DFT results

According to DFT-PBEsol, monoclinic Ga2S3 (Cc) has a unit cell dimension a of 11.12 Å, a cell length b of 6.393 Å, a c lattice constant of 7.004 Å, a density of 3.667 g/cm3, a mean nearest-neighbor separation of 2.249 Å and an angle between the a and c axes of the conventional cell of 121.0 °. Measurements on Ga2S3 (Cc) find a = 11.117, b = 6.404, c = 7.03 Å (powder, X-ray diffraction, on the paper's own axes) and a density of 3.65 g/cm³ (298 K).
At the rev-vdW-DF2 level, FeCuSeTe (Pmm2, no. 25) shows a unit cell dimension a of 3.883 Å, a cell length b of 3.885 Å, a c lattice constant of 5.707 Å, a density of 6.287 g/cm3 and a mean nearest-neighbor separation of 2.460 Å.
According to PBE+D3(BJ), AsSbSTe2 (R3m) has a unit cell dimension a of 4.015 Å, a c lattice constant of 28.45 Å, a density of 6.071 g/cm3, a mean nearest-neighbor separation of 2.830 Å, a d_min(Sb–first shell) of 2.848 Å and a maximum first-shell bond length around antimony of 2.954 Å.
According to DFT-r2SCAN, ordered MgGe0.5Si0.5O3 (R3, no. 146) has a unit cell dimension a of 4.842 Å, a c lattice constant of 13.62 Å, a density of 4.417 g/cm3 and a mean nearest-neighbor separation of 1.847 Å.
At the DFT-PBEsol level, Sn2Cu3Ag3 (Pmm2, no. 25) ((001) biaxial strain, ε = -1%) shows a unit cell dimension a of 4.486 Å, a cell length b of 5.706 Å, a c lattice constant of 5.016 Å, a density of 9.720 g/cm3, a mean nearest-neighbor separation of 2.733 Å and a d_min(Cu–first shell) of 2.683 Å.
According to PBE+U, Fe5Ni2Li5O12 (C2, no. 5) has a unit cell dimension a of 5.164 Å, a cell length b of 8.872 Å, a c lattice constant of 9.813 Å and an angle between the a and c axes of the conventional cell of 99.80 °.
According to DFT-PBE, ordered Ca0.5Sr0.5TiO3 (P4mm, no. 99) ((001) biaxial strain, ε = -3%) has a unit cell dimension a of 3.776 Å, a c lattice constant of 9.015 Å, a density of 4.127 g/cm3, a mean nearest-neighbor separation of 1.984 Å, a d_min(Sr–first shell) of 2.535 Å and a maximum first-shell bond length around strontium of 3.436 Å.
At the PBE+U level, Mn5Eu2B4 (Fmmm, no. 69) shows a unit cell dimension a of 5.325 Å, a cell length b of 9.904 Å and a c lattice constant of 11.05 Å.
At the DFT-PBEsol level, ordered Mg2Ge0.5Si0.5O4 (P3m1, no. 156) (-1.6% uniaxial deformation along [0001]) shows a unit cell dimension a of 5.994 Å, a c lattice constant of 4.793 Å, a density of 3.629 g/cm3, a mean nearest-neighbor separation of 1.803 Å, a d_min(Ge–first shell) of 1.721 Å and a maximum first-shell bond length around germanium of 1.787 Å.
According to DFT-r2SCAN, RuZrN2 (R-3m, no. 166) (at a pressure of 10 GPa) has a unit cell dimension a of 3.280 Å, a c lattice constant of 13.28 Å, a density of 8.871 g/cm3, a mean nearest-neighbor separation of 2.176 Å and an avg. NN distance at the Ru site (6 neighbors) of 2.157 Å.
At the DFT-PBE level, Sc3Al2N5 (R-3m) (+0.8% biaxial strain in the (0001) plane) shows a unit cell dimension a of 3.111 Å, a c lattice constant of 37.38 Å, a density of 4.116 g/cm3, a mean nearest-neighbor separation of 2.166 Å, a d_min(Al–first shell) of 2.123 Å and a maximum first-shell bond length around aluminum of 2.125 Å.
At the DFT-PBEsol level, ordered Sn0.5Si0.5O2 (Cmmm, no. 65) ((010) biaxial strain, ε = +1.5%) shows a unit cell dimension a of 6.374 Å, a cell length b of 6.415 Å, a c lattice constant of 3.001 Å, a density of 5.704 g/cm3, a mean nearest-neighbor separation of 1.864 Å and a d_min(Sn–first shell) of 2.050 Å.